## CuGaHg2S4 (space group I-42m)
HSE results
formation energy from the elements: -0.47 eV per atom

## BCLi (space group P63/mmc)
r²SCAN results
formation energy from the elements: -0.45 eV per atom

## C6MgN6Na4S6 (space group P-31c)
r²SCAN results
formation energy from the elements: -0.41 eV per atom

## MnSn2Y (space group Pbam)
r²SCAN results
formation energy from the elements: -0.50 eV per atom

## AlH5Mg (space group C2221)
r²SCAN results
formation energy from the elements: -0.14 eV per atom

## Sc2SiTe (space group R-3m)
r²SCAN results
formation energy from the elements: -1.07 eV per atom

## PdSnY2 (space group P21/m)
r2SCAN+rVV10 results
formation energy from the elements: -0.91 eV per atom

## NaCl-type LaTe
r²SCAN results
formation energy from the elements: -1.83 eV per atom
experimental value: formation enthalpy = -279.2 kJ/mol (298 K, Knudsen effusion mass spectrometry)

## Au5GePd6 (space group Immm)
r²SCAN results
formation energy from the elements: -0.22 eV per atom

## V2WO6 (space group P42/mnm)
r2SCAN+rVV10 results
formation energy from the elements: -2.59 eV per atom

## FeRh3Zr8 (space group C222)
r²SCAN results
formation energy from the elements: -0.43 eV per atom

## CoO5Te2 (space group Pnma)
r2SCAN+U results
formation energy from the elements: -1.22 eV per atom

## Co12Hf2P7 (space group P-6)
r²SCAN results
formation energy from the elements: -0.70 eV per atom

## Ge3Sc5 (space group P63/mcm)
r²SCAN results
formation energy from the elements: -0.92 eV per atom

## alpha-AlH6Na3
r2SCAN+rVV10 results
formation energy from the elements: -0.28 eV per atom
experimental value: formation enthalpy = -238 kJ/mol, or -0.247 eV per atom

## rocksalt CeO, NM calculation
r²SCAN results
formation energy from the elements: -3.06 eV per atom